Task: estimate the PET-OMat-S (machine-learned potential) result for AgNi₂Te₄ (Fd3̄m, cubic).
Answer: incompressibility 61 GPa

Q: What does PBE+D3(BJ) give for ordered WS₁.₂₅Se₀.₇₅ (P3m1, trigonal) (-1% (0001) biaxial strain)?
A: The conduction-band effective mass is 0.51 m_0.

Q: What does DFT-PBE give for a sheet of Pt4SeS7?
A: The direction-averaged hole mass mh (harmonic mean) is 0.766 m_0.

Experiment gives CO2 (cubic, Pa-3) a density of 1.56 g/cm³ (194 K).
Task: estimate the DFT-r2SCAN result for carbon dioxide (P3₁21, trigonal).
Answer: density 3.423 g/cm³, average nearest-neighbour interatomic distance 1.391 Å, lattice parameter a 4.019 Å, c-axis lattice parameter 4.579 Å and minimum nearest-neighbour distance for C 1.391 Å

In the lab, BPO4 (P3121) at ambient pressure shows a volume of 9.48 Å³/atom (diffraction).
Q: What does PET-OMat-S+D3(BJ) (machine-learned potential) give for boron phosphate (P3₁21, trigonal) (under 15 GPa pressure)?
A: The volume is 8.5 Å³ per atom.

Task: estimate the DFT (LDA) result for PbGeC₂ (P4̄m2, tetragonal).
Answer: computed energy band gap 0.74 eV

In experiments on AlN (wurtzite, P63mc), the formation enthalpy is -318.4 kJ/mol (300 K).
Q: What does r2SCAN+rVV10 give for aluminum nitride (Pa3̄, cubic) (remark: doubtful: it includes the strain energy of another functional's geometry)?
A: The ΔHf is -1.28 eV per atom.

Q: What does DFT-PBEsol give for a two-dimensional (2D) nanosheet of ordered Hf₀.₇₅Ti₀.₂₅Te₂?
A: The average nearest-neighbour interatomic distance is 2.817 Å, the distance between the outermost atomic planes is 3.589 Å, the lattice parameter a is 3.828 Å, the b-axis length is 13.29 Å and the avg. NN distance at the Te site (3 neighbors) is 2.834 Å.

Q: What does DFT-r2SCAN give for nickel diselenide (Pa3̄, cubic) (+3% (111) biaxial strain)?
A: The electronic DOS in a window of about ±0.4 eV centered on the Fermi energy is 0.631 states/eV per atom.

Q: What does PET-OMat-S+D3(BJ) (machine-learned potential) give for ordered In₀.₇₅Ga₀.₂₅Se (P3m1, trigonal) ([112̄0] axis strained uniaxially by +2%)?
A: The E_strain is 1.831 meV atom⁻¹ and the tension-positive uniaxial stress is 1.048 GPa.

Q: What does DFT-PBEsol give for Ru₂AsSe (Pmm2, orthorhombic)?
A: The volume is 16.5 Å³ per atom.

Q: What does DFT-r2SCAN give for ordered Ba₀.₅Sr₀.₅Sn₀.₇₅Si₁.₂₅ (Cm, monoclinic) (-1% (001) biaxial strain)?
A: The lattice parameter a is 12.98 Å, the b-axis length is 4.220 Å, the c-axis lattice parameter is 13.25 Å, the density is 4.667 g/cm³, the average nearest-neighbour interatomic distance is 2.765 Å and the minimum first-shell distance around Ba is 3.142 Å.

Task: estimate the DFT-r2SCAN result for ordered SnS₀.₂₅Se₀.₇₅ (Pmm2, orthorhombic) (lattice parameters set to Zn₄SSe₃ values).
Answer: electronic DOS in a window of about ±0.2 eV centered on the Fermi energy 0.371 states/eV per atom

Task: estimate the DFT (LDA) result for Co₂BaAsPO₈ (R3, rhombohedral) ((0001)-plane biaxial strain: -3%, cell clamped out of plane) (remark: doubtful).
Answer: electronic DOS in a window of about ±0.4 eV centered on the Fermi energy 0.300 states/eV per atom and near-EF spin polarization -98.39 %

Measurements on TaN (Fm-3m) find a band gap of 0 eV (NaCl type, a metal, no gap).
Task: estimate the HSE03 result for delta-TaN (Fm-3m).
Answer: computed energy band gap 0.00 eV

Task: estimate the DFT-HSE06 result for Ag2LiCl2Br (P3m1).
Answer: computed energy band gap 3.25 eV